At the r2SCANh level, ScPtSb [F-43m] (on the lattice of ScNiSb) shows a calculated minimum direct band gap of 2.834 eV.
According to DFT-PBEsol, BaCuSnO4 [I4mm] has a formation enthalpy of -1.45 eV per atom.
At the DFT-PBEsol level, In2Ga2PSb3 [Amm2, #38] ((001) biaxial strain, ε = +1.6%) shows an elastic strain energy of 3.166 meV/atom and an average in-plane stress (tensile positive) of 1.068 GPa.
According to DFT-r2SCAN, barium hafnium sulfide [I4/mcm, #140] (remark: doubtful: it includes the strain energy of another functional's geometry) has a formation enthalpy of -2.15 eV per atom.
At the DFT-PBEsol level, TaNbN2 [P4/mmm] (remark: doubtful) shows a density of states within about 0.2 eV of the Fermi energy of 0.440 states/eV per atom and an avg. Fermi velocity vF of 8.241 10⁵ m/s.
According to DFT-PBEsol, cubic mercury difluoride has a V/N of 14.2 Å³/atom. In experiments on it, the volume is 14.17 Å³/atom (diffraction).
According to DFT-PBE, intermetallic BaSrFe4 [C2221, #20] has a magnetic moment of 0.00 μB per atom.
At the DFT-PBE level, Ni2PAs [C2/m, #12] (remark: doubtful: it includes the strain energy of another functional's geometry) shows a formation enthalpy of -0.35 eV per atom.
At the DFT-PBEsol level, intermetallic Co3Fe [Pm-3m, #221] shows a magnetic moment of 1.83 μB per atom.
At the MACE-MPA-0 (machine-learned potential) level, Cd3Ga2SnO8 (cadmium gallium tin oxide) [Cm, #8] (+2% biaxial (100) strain at constant perpendicular cell length) shows an elastic strain energy of 8.621 meV/atom and an average in-plane stress (tensile positive) of 4.911 GPa.
According to PBE+D3(BJ), W4S5Se3 [Pm, #6] ((001) biaxial strain, ε = +1%) has an electron band mass of 0.43 m0.
According to DFT-r2SCAN, Al5P4As [I-4, #82] (remark: without LO-TO splitting) has a highest phonon wavenumber at q = 0 (without LO–TO splitting) of 435 cm^-1.